Calculated properties

GGA-PBEsol run on Sc4InAlN6 in C2/m finished: lowest ω_opt(Γ) (< 0 if imaginary) = 145.9 cm⁻¹, mean clamped-ion dielectric constant = 9.197, average lattice thermal conductivity at 300 K = 8.603 W/mK, direction-averaged lattice contribution to the thermal conductivity at 300 K with every element isotopically pure = 8.607 W/mK, orientationally averaged refractive index in the long-wavelength limit = 3.033
GGA-PBEsol run on CrMoNi8 in #83 finished: average volume per atom = 11 Å^3/atom
r2SCAN+rVV10 run on CaLaLiS3 in C2/m finished: electron band mass = 0.46 m0
PBEsol+D3(BJ) run on GaAl2N3 in Imm2, at 10 GPa finished: computed band gap = 3.2 eV [experiment: GaAl2N3 (alloy, P63mc): band gap = 4.87 eV (film, optical transmittance and reflectance)]
r²SCAN run on CuAu-ordered Al0.5Ga0.5N finished: bulk modulus = 202 GPa
GGA-PBEsol run on Ir2Rh2Cu in Cm, at 10 GPa finished: average DOS within approximately ±0.2 eV of the Fermi level = 0.930 states/eV per atom
GGA-PBEsol run on HfVF6 in #225 finished: average volume per atom = 16 Å^3/atom [experiment: volume = 16.25 Å³/atom (diffraction)]
GGA-PBEsol run on Cs2AuAs in #63, +1.5% (001) biaxial strain, out-of-plane dimension fixed (remark: doubtful) finished: static relative permittivity = 15
r2SCAN+D4 run on Ag3Cu in #25 finished: average DOS within approximately ±0.2 eV of the Fermi level = 0.288 states/eV per atom, average Fermi velocity = 12.02 10⁵ m/s
HSE run on V4PdZn in #123 finished: average DOS within approximately ±0.2 eV of the Fermi level = 0.678 states/eV per atom
GGA-PBEsol run on FrK3Br4 in Cmmm finished: formation energy from the elements = -1.8 eV atom⁻¹
GGA-PBEsol run on Ca6SeTe5 in C2/m (remark: doubtful) finished: electron band mass = 0.35 m0
DSH run on ZrHf2SSe5 in #156, at 1 GPa finished: computed min. direct gap = 1.799 eV
LDA (VWN) run on Ag2LaYSe4 in #10 (remark: doubtful) finished: orientationally averaged effective hole mass (harmonic average) = 0.518 m0
MEAM (force field) run on 3C-aluminum nitride, uniaxial strain ∥ [111]: -1.5% finished: strain energy = 1.887 meV per atom, applied uniaxial stress (σ > 0 for tension) = -3.837 GPa
HSE06+D3(BJ) run on RbTaOI4 in #5 finished: formation energy from the elements = -1.6 eV atom⁻¹
vdW-DF3-opt2 run on CuSnGe2O6 in #146 finished: average DOS within approximately ±0.2 eV of the Fermi level = 0.405 states/eV per atom
SevenNet-0 (machine-learned potential) run on MgZrPtAg in #216 finished: lowest ω_opt(Γ) (< 0 if imaginary) = 56.88 cm⁻¹
DD-r2SCANH run on GdCuO2 in #194, -3% (0001) biaxial strain, out-of-plane dimension fixed finished: computed band gap = 4.2 eV
SCAN run on FeIn in #221 finished: average volume per atom = 16 Å^3/atom
GGA-PBEsol run on CaIrO3-type magnesium metagermanate, (100) in-plane biaxial strain of +1% finished: average volume per atom = 9 Å^3/atom [experiment: unstrained MgGeO3 (C2/c): volume = 10.88 Å³/atom (293 K, diffraction)]
AM05 run on ordered Co2Ge0.5Si0.5 in #123, lattice parameters set to Pt4GeSi values finished: average DOS within approximately ±0.2 eV of the Fermi level = 1.861 states/eV per atom, spin polarisation in the vicinity of the Fermi level = -75.13 %, largest local magnetic moment (spin contribution) = 0.872 Bohr magnetons
GGA-PBEsol run on PdRh2Zn in I-4m2 finished: lowest ω_opt(Γ) (< 0 if imaginary) = 147.1 cm⁻¹, basal-plane resistivity due to electron-phonon scattering at 300 K = 24.21 μΩ-cm, phonon-limited electrical resistivity ρ_c at 300 K = 65.03 μΩ-cm, electron-phonon coupling constant λ = 0.334, electron mean free path (EMFP) at 300 K = 5.482 nm
HISS run on hexagonal Mn3Ge, (0001) in-plane biaxial strain of +2.4% (remark: without LO-TO splitting) finished: maximum zone-center phonon frequency (no LO-TO splitting) = 229 cm⁻¹